Computed values

CsMg4P3 (P4/mmm), (001) surface; r2SCAN+rVV10; depth of the conduction band minimum below the vacuum level in semilocal DFT: 0.80 eV; E_vac − E_VBM (semilocal DFT): 2.48 eV
Sr3TiO5 (I4/mcm), (101) surface; r2SCAN+rVV10 (remark: about 2.7 eV less on a face of like energy; the crystal distorts in a learned potential); depth of the conduction band minimum below the vacuum level in semilocal DFT: 1.36 eV; E_vac − E_VBM (semilocal DFT): 4.77 eV
Rb2Sn2O3 (R-3m, No. 166), (0001) face; r2SCAN+rVV10; depth of the conduction band minimum below the vacuum level in semilocal DFT: 1.23 eV; E_vac − E_VBM (semilocal DFT): 2.54 eV
Na2Co(CO3)2 (R-3, No. 148), (0001) face; r2SCAN+rVV10; depth of the conduction band minimum below the vacuum level in semilocal DFT: 1.74 eV; E_vac − E_VBM (semilocal DFT): 3.46 eV
TaSb3O8 (Pc, No. 7), (010) face; r2SCAN+rVV10 (remark: about 0.9 eV less on a face of like energy; a learned potential puts a cut that couldn't be used 0.23 J/m² lower); depth of the conduction band minimum below the vacuum level in semilocal DFT: 4.36 eV; E_vac − E_VBM (semilocal DFT): 7.13 eV
rock-salt CaSe (Fm-3m, No. 225), (100) face; r2SCAN+rVV10; depth of the conduction band minimum below the vacuum level in semilocal DFT: 2.48 eV; E_vac − E_VBM (semilocal DFT): 4.93 eV; vs observed: CaSe (Fm-3m): electron affinity 2.32 eV (temperature dependence of conductivity and thermionic emission)
monoclinic AgAsS2, (001) face; r2SCAN+rVV10; depth of the conduction band minimum below the vacuum level in semilocal DFT: 3.79 eV; E_vac − E_VBM (semilocal DFT): 5.47 eV
trirutile Bi2MgO6, (110) face; r2SCAN+U+rVV10 (remark: about 1.5 eV less on a face of like energy; a learned potential puts a cut that couldn't be used 0.08 J/m² lower); depth of the conduction band minimum below the vacuum level in semilocal DFT: 7.79 eV; E_vac − E_VBM (semilocal DFT): 7.93 eV